Computed values

[PBEsol] MgZnTe2 (R3m): atomic volume = 30.6 A^3/atom
[LDA] cobalt ferrite (Fd-3m), at 5 GPa: D(E) averaged from about 0.4 eV below to about 0.4 eV above E_F = 0.905 states/eV per atom, DOS spin polarization near E_F = -85.67 %, largest local magnetic moment (spin contribution) = 2.081 μ_B
[r2SCAN] CuPt (P-6m2), in the unit cell of NiPt (remark: doubtful): D(E) averaged from about 0.2 eV below to about 0.2 eV above E_F = 0.378 states/eV per atom
[rev-vdW-DF2] FeB-type HfSi (Pnma), -2% uniaxial strain along [100]: atomic volume = 16.9 A^3/atom; vs experiment: unstrained HfSi (Pnma): volume = 16.97 Å³/atom (diffraction)
[r2SCAN] Ge3Hf3N8 (Pm): average Hf-site bond length (4 nearest neighbors) = 2.014 Å
[r2SCAN] HfMoN2 (P-6m2), at 5 GPa: cell length a = 2.930 Å, unit-cell edge length c = 5.773 Å, mass density = 11.70 g/cm3, average nearest-neighbor distance = 2.191 Å, smallest first-neighbour distance of hafnium = 2.293 Å, longest Hf–neighbour distance in the first coordination sphere = 2.293 Å
[PBEsol] Sn3GeSSe7, 2D form, biaxial in-plane strain ε = +1% (remark: doubtful): electron band mass = 0.35 m_0
[HSE06] ZnHgSeTe (P3m1): calculated E_g^dir = 0.178 eV
[r2SCAN] LiAgB2C2 (P-3m1) (remark: doubtful: it includes the strain energy of another functional's geometry): formation enthalpy = -0.06 eV per atom
[PBE] GaAl3P2As2 (Pmm2): cell length a = 3.975 Å, cell length b = 3.975 Å, unit-cell edge length c = 11.23 Å, mass density = 3.391 g/cm3, average nearest-neighbor distance = 2.418 Å
[LDA] antimony tritelluride (R-3m): atomic volume = 31.0 A^3/atom; vs experiment: volume = 31.97 Å³/atom (302 K, diffraction)
[PW91] NaBi (P4/mmm): bulk modulus K = 30 GPa